Task: estimate the PBEsol result for LaAlH₆ (lanthanum aluminum hydride) (space group R-3m, No. 166) (+0.5% equibiaxial strain in (0001)).
Answer: unit cell dimension a 6.467 Å, lattice parameter c 6.243 Å, mass density 3.788 g/cm3, ⟨dNN⟩ 1.821 Å, min. La–1NN distance 2.403 Å and longest La bond length in the first coordination shell 2.408 Å
Experimentally, unstrained LaAlH6 (R-3m) has a = 6.527, c = 6.321 Å (powder, diffraction refinement).

Task: estimate the SevenNet-0 (machine-learned potential) result for Ba2RuNbO6 (space group Pmmm) (remark: without LO-TO splitting).
Answer: maximum zone-center phonon frequency (no LO-TO splitting) 585 cm-1

Q: What does LDA give for Fe2RhAl (space group P4/mmm) (remark: doubtful: it includes the strain energy of another functional's geometry)?
A: The E_f is -0.16 eV/atom.

Q: What does LDA give for wurtzite AlSb (space group P63mc) (+0.75% biaxial strain in the (0001) plane) (remark: doubtful)?
A: The εs is 13.0.
Measurements on unstrained AlSb (F-43m) find a static permittivity of 11.5.

Task: estimate the PBEsol result for ordered In₀.₅Ga₀.₅Sb (space group R-3m, No. 166).
Answer: unit cell dimension a 4.111 Å, lattice parameter c 20.71 Å, mass density 7.035 g/cm3, ⟨dNN⟩ 2.893 Å and shortest interatomic distance involving Ga 2.849 Å

Q: What does r2SCAN give for RuCoPtSi₆ (ruthenium cobalt platinum silicide) (space group P3m1, No. 156)?
A: The near-Fermi-level density of states (DOS, window half-width ≈ 0.2 eV) is 0.345 states/eV per atom.

Q: What does revTPSS give for cubic RuSrO₃ (space group Pm-3m, No. 221)?
A: The near-Fermi-level density of states (DOS, window half-width ≈ 0.2 eV) is 1.008 states/eV per atom and the highest spin moment of any atom is 0.000 μB.
As measured, RuSrO3 (Pnma) has an ordered moment of 1.4 μB (for Ru, neutron powder diffraction).

Task: estimate the r2SCAN result for the Zn-Ag compound ZnAg₃ (space group Cmmm, No. 65) (remark: doubtful).
Answer: near-Fermi-level density of states (DOS, window half-width ≈ 0.2 eV) 0.269 states/eV per atom

Task: estimate the PET-OMat-S (machine-learned potential) result for PdPt₃GeSi₃ (space group Pm, No. 6) (remark: without LO-TO splitting).
Answer: maximum zone-center phonon frequency (no LO-TO splitting) 380 cm-1

Q: What does r2SCAN give for wurtzite AlN (space group P6₃mc, No. 186) (under uniaxial strain of +2% in the [11-20] direction) (remark: without LO-TO splitting)?
A: The maximum zone-center phonon frequency (no LO-TO splitting) is 737 cm-1.
In the lab, AlN (F-43m) shows a highest zone-centre phonon of 646 cm⁻¹ (film, infrared spectroscopic ellipsometry).

Q: What does PBE give for Ruddlesden-Popper Sr2TiO4 (space group I4/mmm) (remark: without LO-TO splitting)?
A: The maximum zone-center phonon frequency (no LO-TO splitting) is 537 cm-1.
In experiments on it, the highest zone-centre phonon is 578 cm⁻¹ (powder, Raman).

Task: estimate the PBE result for a 2D slab of ordered InSe₀.₅S₀.₅ (remark: doubtful).
Answer: ionization energy 6.25 eV